crystal  space group  expt.  method  result
Ba3CoTa2O9  P-3m1  a = 5.775, c = 7.091 Å (hexagonal (trigonal) triple perovskite, 300 K, powder XRD)  r2SCAN  crystal density 7.928 g/cm^3; avg. NN distance r<sub>NN</sub> 2.165 Å; lattice parameter along the a axis 5.769 Å; unit-cell edge length c 7.098 Å; average distance from the Co site to its 6 nearest neighbors 2.113 Å
CaCuTiO<sub>4</sub> (calcium copper titanium oxide)  I4mm, No. 107  -  PBE  crystal density 4.565 g/cm^3; avg. NN distance r<sub>NN</sub> 1.998 Å; lattice parameter along the a axis 3.711 Å; unit-cell edge length c 11.38 Å; average distance from the Ca site to its 8 nearest neighbors 2.443 Å
cubic Na<sub>3</sub>S<sub>4</sub>Sb  -  a = 7.191 Å (powder XRD)  PBEsol  crystal density 2.958 g/cm^3; avg. NN distance r<sub>NN</sub> 2.566 Å; lattice parameter along the a axis 7.101 Å; average distance from the Sb site to its 4 nearest neighbors 2.357 Å
Na<sub>6</sub>OTe<sub>5</sub>  P31m, No. 157  -  PBEsol  crystal density 3.612 g/cm^3; avg. NN distance r<sub>NN</sub> 2.673 Å; lattice parameter along the a axis 8.259 Å; unit-cell edge length c 6.163 Å; mean radius of the first coordination shell around the tellurium site 2.797 Å